Simulation summary

At the r2SCAN level, a neutral As vacancy in NaZnAs [P4/nmm, tetragonal] (simulation box of 24 atoms) shows a mean outward shift of the defect site's first shell of neighbours of -0.163 Å and a largest shift of a host atom of 0.168 Å.
According to PBEsol, a (110)-oriented Fe₂CoPd surface [P4/mmm, tetragonal] (7.6 Å thick layer) has a density of states within about 0.2 eV of the Fermi level of 0.871 states/eV per atom, a spin polarisation near the Fermi level of -61.43 % and a largest spin moment on one atom of 2.965 μB.
According to PET-OMat-S (machine-learned potential), Pt substituting for Co (6-fold site) in Zr₄Co₇Si₆ [Im3̄m, cubic] (1 out of 14) has a substitution energy of -1.12 eV.
According to PBEsol, a neutral Ga vacancy (next to 4 P) in Ga₂AlP₂Sb [Imm2, orthorhombic] (in-plane biaxial strain of -2.25%, (001)-oriented ({001} in the tetragonal setting), supercell size 30 atoms) has a computed widest gap near the Fermi level of 0.652 eV and a computed gap between filled and empty levels of 0.000 eV.
According to HSE06@PBE, a 2D sheet of LiNH₂O₃ [P2₁/c, monoclinic] (1 ML) has a computed band gap of 4.46 eV.
Experimentally, InSe (gamma, layered, R3m) has an optical gap of 1.9 eV (few layers, 2 layers, photoluminescence). According to PBE0@PBE, a 2D sheet of monoclinic InSe (3-layer-thick film) has a computed band gap of 2.63 eV.
According to PBE+D3(BJ), a 2D sheet of TiVSe₂Te₂ [Pm, monoclinic] (1 ML) has a density of states within about 0.2 eV of the Fermi level of 0.522 states/eV per atom, a spin polarisation near the Fermi level of 42.11 % and a largest spin moment on one atom of 1.289 μB.
According to r2SCAN, Zr substituting for Nb in TiNbAlC [P-3m1] (25% Zr) has a lattice constant a of 3.102 Å, a lattice constant c of 13.96 Å, a mean distance from the doped site to its 3 nearest neighbours of 2.258 Å and a change in volume per atom of 2.277 %.
At the r2SCAN level, the (100) surface of KO3Cl [Pnma] (6.9 Å film) shows an ionization potential of 6.86 eV.
At the HSE06@PBE level, the neutral N self-interstitial in alpha-RbC₂N₃ (simulation box of 24 atoms) shows a computed widest gap near the Fermi level of 2.987 eV, a computed gap between filled and empty levels of 2.110 eV, a net spin moment of the cell of 1 μB and a largest spin moment on one atom of 0.132 μB.
At the PBEsol level, a neutral O vacancy (site 2 of 7) in TaNbO₅ [Pmm2, orthorhombic] (28-atom host supercell, chemical potentials taken from the elemental phases) (remark: doubtful: it includes the strain energy of another functional's geometry) shows a formation energy of 5.59 eV.
At the LDA level, the (11-20) surface of rhombohedral Al4C3 [R-3m] (5.0 Å film) shows a surface energy of 2.22 J/m².
Measurements on Si0.5Ge0.5 (alloy, amorphous) find an optical gap of 1.45 eV (film, hydrogenated a-Si,Ge:H, about 50 at.% Ge, glow discharge, Tauc plot). At the PBE0 level, 2H-SiGe shows a computed band gap of 1.67 eV.
At the LDA level, a (112̄0)-oriented wurtzite MgTe surface [P6₃mc, hexagonal] (9.1 Å thick layer) shows an ionization potential of 6.19 eV.
At the LAK level, a (112̄0)-oriented Cd₅S₂SeTe₂ surface [R3m, rhombohedral] (6.5 Å thick layer) shows an electron affinity of 3.78 eV.
At the PBE level, a (111)-oriented Ag₃Zn surface [Pm3̄m, cubic] (9.2 Å thick layer) (remark: doubtful: it includes the strain energy of another functional's geometry) shows a surface energy of 0.71 J/m².